First-principles data

Formula & Symmetry & System & Theory & Remark & Result & experiment \\
\hline
Ga$_{3}$PAsSb & Imm2, No. 44 & - & DFT-PBE & - & elastic Debye temperature 313.1 K & - \\
SnS & - & 2D form, cell parameters taken from SnSe & DFT-PBEsol & doubtful & hole mass (harmonic mean over directions) 0.261 m_e & - \\
Mg$_{4}$GeSiO$_{8}$ & P3m1, No. 156 & +2.25% (10$\bar{1}$0) biaxial strain & rigid-ion Morse (force field) & - & energy relative to the unstrained cell 7.261 meV/atom; mean in-plane stress, positive in tension 4.575 GPa & - \\
Y$_{2}$ScInN$_{4}$ & P2/m, No. 10 & -1.5% (010) biaxial strain & MACE-MPA-0+D3(BJ) (machine-learned potential) & - & lowest optical phonon at the zone centre (negative if imaginary) 114.3 cm⁻¹ & - \\
AgIn & C2/m, No. 12 & +1.5% (001) biaxial strain & DFT (LDA) & - & lowest optical phonon at the zone centre (negative if imaginary) 72.34 cm⁻¹ & - \\
rutile SnO$_{2}$ & - & - & rigid-ion Morse (force field) & - & shear modulus (Hill average) 116.7 GPa; Young's modulus (Hill average) 296.1 GPa; elastic constant C11 302.1 GPa; elastic constant C12 188.0 GPa; elastic constant C13 131.3 GPa; elastic constant C33 421.5 GPa & shear modulus = 101.67 GPa (rutile, 298 K, Hill average from single-crystal constants, ultrasonic pulse), Young's modulus = 236 GPa (298 K), C11 = 261.7 GPa (single crystal), C12 = 177.2 GPa (single crystal), C13 = 155.5 GPa (cassiterite (rutile structure), 298 K), C33 = 449.6 GPa (cassiterite (rutile structure), 298 K) \\
CdCu3O4 & P3m1 & - & r²SCAN+D3(BJ)-ATM & doubtful & volume 12.3 Å³ per atom & - \\
TaNb$_{2}$CN$_{2}$ & C2, No. 5 & - & DFT-PBEsol & - & lattice constant a 6.422 Å; lattice constant b 5.128 Å; lattice constant c 4.114 Å; density 10.40 g/cm³; mean distance to the nearest neighbour 2.221 Å; β of the conventional cell 106.4 ° & - \\
ZnTlGaO$_{4}$ & R3m, No. 160 & +2% strain along the [11$\bar{2}$0] axis, no transverse cell relaxation & DFT-PBE & - & calculated smallest direct gap 0.283 eV & - \\
ordered OsGe$_{0.25}$Si$_{0.75}$ & R3, No. 146 & (11$\bar{2}$0) plane strained biaxially by +3%, remaining dimensions unchanged & DFT-PBE & doubtful & mean electron mass 1.46 electron masses & - \\
ordered Ge$_{0.625}$Si$_{0.375}$ & R3m, No. 160 & (0001) plane strained biaxially by +3%, remaining dimensions unchanged & DFT (LDA) & doubtful: the gap is so narrow that the bands may be crossed or inverted & calculated smallest direct gap 0.117 eV & - \\
YScN2 & C2/m & - & PET-OMat-S (machine-learned potential) & - & volume 13.2 Å³ per atom & - \\
NbWMo$_{2}$S$_{8}$ & Pmm2, No. 25 & -2% strain applied along the [100] axis & PBE+D3(BJ) & doubtful & density of states within about 0.4 eV of the Fermi level 0.232 states/eV per atom & - \\
Hf$_{2}$CN & P4/mmm, No. 123 & cell parameters taken from Ti$_{2}$CN & DFT-PBE & - & density of states within about 0.2 eV of the Fermi level 0.195 states/eV per atom; mean Fermi velocity 9.534 10⁵ m/s; shear modulus (Hill average) 299.6 GPa; Young's modulus (Hill average) 760.3 GPa; elastic constant C11 929.9 GPa; elastic constant C12 508.0 GPa & - \\
PbAl2SnO6 & Fm-3m & on the lattice of PbV2SnO6 & AM05 & - & density of states within about 0.2 eV of the Fermi level 0.665 states/eV per atom & - \\
Y$_{3}$Ni$_{6}$Si$_{2}$ & Im$\bar{3}$m, No. 229 & - & revTPSS & doubtful: the average over energy may be far from the value at the Fermi level itself, and can even change the other way & density of states within about 0.4 eV of the Fermi level 0.756 states/eV per atom & - \\
Ti$_{2}$N$_{2}$O & Cc, No. 9 & -3.6% (001) biaxial strain & DFT-PBEsol & doubtful & mean electron mass 1.48 electron masses & - \\
ordered Mg$_{0.5}$Zn$_{0.5}$Cl$_{2}$ & C2/m, No. 12 & +0.8% (100) biaxial strain & DFT (LDA) & - & calculated smallest direct gap 4.122 eV & - \\
W7Ru & P-4m2 & - & PET-OMat-S (machine-learned potential) & - & shear modulus (Hill average) 109.0 GPa; Young's modulus (Hill average) 289.3 GPa; elastic constant C11 516.9 GPa; elastic constant C12 151.9 GPa; elastic constant C13 162.6 GPa; elastic constant C33 516.1 GPa & - \\
CrAu$_{7}$ & Fm$\bar{3}$m, No. 225 & - & DFT-PBEsol & - & density of states within about 0.2 eV of the Fermi level 0.317 states/eV per atom; spin polarisation near the Fermi level -19.91 %; largest spin moment on one atom 3.683 μB & - \\
GeBi3SbTe7 & P3m1 & +1.2% biaxial strain in the (0001) plane & r²SCAN+rVV10 & - & volume 33.5 Å³ per atom & - \\
YNbO$_{4}$ & Cmmm, No. 65 & at 7.5 GPa & DFT (LDA) & - & volume 12.3 Å³ per atom & YNbO4 (C2/c) at ambient pressure: volume = 12.22 Å³/atom (diffraction) \\
rhombohedral BaTiO$_{3}$ & R3m, No. 160 & - & RPBE & - & energy relative to the Pm-3m structure -24.08 meV/atom & - \\
Cu$_{4}$InBi & P$\bar{6}$m2, No. 187 & - & SCAN & doubtful: it includes the strain energy of another functional's geometry & energy of formation 0.28 eV per atom & - \\
RuRhAl$_{2}$ & P4/mmm, No. 123 & - & DFT-PBEsol & - & energy of formation -0.90 eV per atom & - \\
ordered Sn$_{0.2}$Si$_{0.8}$C & Imm2, No. 44 & +1% (001) biaxial strain & GFN1-xTB (tight binding) & - & energy relative to the unstrained cell 2.360 meV/atom; mean in-plane stress, positive in tension 3.225 GPa & - \\
VW & Cmmm, No. 65 & (001) plane strained biaxially by +2%, remaining dimensions unchanged & DFT-PBE & doubtful: it includes the strain energy of another functional's geometry & energy relative to the unstrained cell -5.724 meV/atom & - \\
HfZr2N3 & I4/mmm & +0.8% uniaxial strain along [001] & SevenNet-0 (machine-learned potential) & - & energy relative to the unstrained cell 0.854 meV/atom; uniaxial stress, positive in tension 2.798 GPa & - \\
ordered Cd$_{0.75}$Zn$_{0.25}$Te & Cm, No. 8 & -3% (001) biaxial strain & DFT (LDA) & - & calculated band gap 0.75 eV & - \\
InGaPAs & R3m, No. 160 & +0.75% strain applied along the [0001] axis & PET-OMat-S (machine-learned potential) & without LO-TO splitting & top optical phonon 301 cm⁻¹ & - \\
Ti$_{3}$Sn & Pm$\bar{3}$m, No. 221 & - & revPBE & - & volume 18.4 Å³ per atom & - \\
BAs & P6$_{3}$/mmc, No. 194 & -1% (0001) biaxial strain & r²SCAN+rVV10 & doubtful: the gap is so narrow that the bands may be crossed or inverted & calculated band gap 0.04 eV & unstrained BAs (F-43m): band gap = 1.8 eV (approximate value) \\